First-principles data

According to rev-vdW-DF2, AsCl3 in R-3 (under 1 GPa pressure) has a volume per atom of 26.1 Å³ per atom.

According to DFT (PBE), B6Fe8Mn15 in Fm-3m has a volume per atom of 9.9 Å³ per atom.

According to PET-OMAD-S (machine-learned potential), ZrTiGe2 in Pmmn has a volume per atom of 17.2 Å³ per atom.

At the DFT (PBE) level, CaCl2-type VO2 in Pnnm shows a volume per atom of 10.0 Å³ per atom. Experiment gives VO2 (P21/c) a volume of 9.79 Å³/atom (diffraction).